First-principles data

Task: estimate the PBE+D3(BJ) result for an atomically thin sheet of ordered AsSbSe1.5Te1.5 (Cm) (2-layer).
Answer: calculated lowest direct band-gap energy E_dir 0.264 eV

Task: estimate the GGA-PBEsol result for ordered CdS0.25Se0.75 (010) (Cm) (10.6 Å thick).
Answer: calculated lowest direct band-gap energy E_dir 1.460 eV

Q: What does r²SCAN give for Hg2Cd4SSe5 (Cm)?
A: The unit-cell parameter a is 15.96 Å, the lattice parameter b is 4.324 Å and the unit-cell edge length c is 10.28 Å.

Task: estimate the GGA-PBE result for Si7C (Cm).
Answer: mean density of states in a window of roughly ±0.4 eV centred on EF 0.106 states/eV per atom

Q: What does GGA-PBE give for NaMgAs (P4/nmm)?
A: The unit-cell parameter a is 4.419 Å and the unit-cell edge length c is 7.191 Å.
Experiment gives NaMgAs (P4/nmm) a = 4.422 Å.

Q: What does SevenNet-0 (machine-learned potential) give for NiFeB2 (I-4m2)?
A: The volume per atom is 8.1 Å3/atom.

Task: estimate the GGA-PBEsol result for rocksalt LiH.
Answer: orientationally averaged electronic relative permittivity εr,∞ 4.727, long-wavelength index of refraction (isotropic average) 2.174 and refractive index difference ne − no 0.000
In experiments on LiH (Fm-3m), the electronic permittivity is 3.61 and the refractive index is 1.9847 (at 589.2 nm, 298 K, prism refraction).

Q: What does HSE06@PBE give for B1 MgS?
A: The calculated widest band gap in the vicinity of the Fermi level is 3.863 eV and the calculated gap between the highest occupied and lowest unoccupied levels is 3.863 eV.

Task: estimate the vdW-DF-C09 result for ZnSrO2 (001) (Pnma) (16.9 Å thick).
Answer: E_vac − E_CBM 2.95 eV

Task: estimate the PET-OMat-S (machine-learned potential) result for GeSi2 (P3m1).
Answer: volume per atom 21.4 Å3/atom

Task: estimate the rev-vdW-DF2 result for an atomically thin sheet of GeBi2Te4 (R-3m) (2-layer).
Answer: ionization energy 5.10 eV

Q: What does PBE0@PBE give for GaInO3 (0001) (R-3) (18.8 Å thick)?
A: The calculated energy band gap is 4.03 eV.
When bulk GaInO3 (β-Ga2O3 type, C2/m) is measured, the band gap is 3.3 eV (approximate).

Task: estimate the rVV10 result for an atomically thin sheet of 1T-HfSe2 (1-layer slab).
Answer: E_vac − E_CBM 5.04 eV

Q: What does HSE06@PBE give for PtCs2I6 (Fm-3m)?
A: The calculated energy band gap is 1.27 eV.
Experiment gives it a band gap of 1.3 eV (powder, experimental gap).

Q: What does SCAN give for a phosphorus-for-silicon substitution (site 2 of 2) in 4H-SiC (1/16 substitution) (remark: doubtful: it includes the strain energy of another functional's geometry)?
A: The substitution energy is 2.25 eV.

Q: What does GGA-PBE give for Cu2CeGe2 (100) (I4/mmm) (4.2 Å thick)?
A: The average nearest-neighbor distance is 2.556 Å and the shortest interatomic distance is 2.435 Å.

Q: What does GGA-PBEsol give for a tantalum-for-molybdenum substitution in wulfenite (MoPbO4) (I41/a) (1/4 substitution) (remark: doubtful: the moment doesn't fit the electron count, so bands are partly filled on this k-mesh)?
A: The total spin moment per cell is 0.552 μB and the highest spin magnetic moment among all atomic sites is 0.046 μB.

Q: What does GFN1-xTB (tight binding) give for ordered Ge0.75Sn0.125Si0.125 (Pm)?
A: The mixing energy relative to Ge3Si and Ge3Sn in the Pmn21 structure is 7.402 meV atom⁻¹.

Task: estimate the HSEsol result for ordered Hf0.5Ti0.5SiO4 (I-4m2).
Answer: calculated energy band gap 4.05 eV

Q: What does GGA-PBE give for a tellurium-for-sulfur substitution (next to 3 Hf) in ordered Hf0.5Ti0.5SSe (P3m1) (1/8 substitution) (remark: doubtful: it includes the strain energy of another functional's geometry)?
A: The substitution energy is 1.29 eV.

Task: estimate the GGA-PBE result for a neutral tellurium vacancy (site 3 of 5) in Ge2Sb2Te5 (Cm) (36-atom supercell).
Answer: mean radial displacement of the defect's first coordination shell (positive outward) 0.159 Å and maximum host-atom displacement Δr_max 0.455 Å

Q: What does GGA-PBEsol give for a neutral yttrium vacancy in InSc2YN4 (P2/m) (32-atom supercell, elemental reference states)?
A: The energy of formation is 8.90 eV.

Task: estimate the PBEsol+D3(BJ) result for ilmenite-type SnZnO3 (0001) (R-3) (14.0 Å thick).
Answer: calculated energy band gap 1.95 eV
Experiment gives bulk SnZnO3 (R-3) an optical gap of 3.7 eV (at an unstated temperature, by optical absorption).

Task: estimate the DFT-LDA result for a neutral titanium vacancy in ordered Zr0.75Ti0.25C (Pm-3m) (32-atom supercell).
Answer: mean density of states in a window of roughly ±0.4 eV centred on EF 0.291 states/eV per atom

Q: What does r²SCAN give for a (11-20) slab of TaN (thickness t ≈ 7 Å)?
A: The work function Φ is 4.59 eV.

Task: estimate the GGA-PBE result for TaBiO4 (I41/amd).
Answer: calculated energy band gap 2.91 eV
When TaBiO4 (phase not stated) is measured, the band gap is 2.7 eV.

Task: estimate the rVV10 result for vulcanite CuTe.
Answer: mean density of states in a window of roughly ±0.2 eV centred on EF 0.450 states/eV per atom and Fermi-surface average of vF 6.016 10⁵ m/s

Task: estimate the r²SCAN result for the (010) surface of Cd4S2SeTe (Cm) (4.3 Å film).
Answer: ionization energy 6.14 eV

Task: estimate the GGA-PBE result for ZnNiSe2 (R-3m).
Answer: mean density of states in a window of roughly ±0.2 eV centred on EF 0.652 states/eV per atom, Fermi-surface average of vF 4.823 10⁵ m/s, polycrystalline shear modulus in the Voigt-Reuss-Hill approximation 30.50 GPa, Young's modulus E in the Hill approximation 81.50 GPa, c11 134.7 GPa and c12 58.76 GPa

Q: What does r²SCAN give for a tantalum-for-hafnium substitution (site 1 of 2) in NbHf4N5 (R-3m) (25% Ta-doped)?
A: The mean density of states in a window of roughly ±0.4 eV centred on EF is 0.299 states/eV per atom.

Q: What does optB88-vdW give for an atomically thin sheet of MoSeTe (Pm) (2-layer) (remark: doubtful)?
A: The E_vac − E_CBM is 4.00 eV.

Q: What does GGA-PBE give for a (001) slab of Na3PS4 (≈14-Å-thick layer with the outermost S substituted by Se, indices in the ordered crystal's lattice basis)?
A: The calculated energy band gap is 2.18 eV.